crystal	space group	system	method	volume [Å³ per atom]	measured
In4BrClI2	Cm	-	DFT-PBEsol	32.1	-
monoclinic ZrO2	P21/c	at 7.5 GPa	MACE-MPA-0 (machine-learned potential)	11.7	ZrO2 (P21/c) at ambient pressure: volume = 11.88 Å³/atom (diffraction)
Re3S4Cl	P-1	-	PBE+D3(BJ)	20.1	-
Cu$_{3}$Mg	P$\bar{3}$m1	at 2 GPa	DFT (LDA)	12.3	-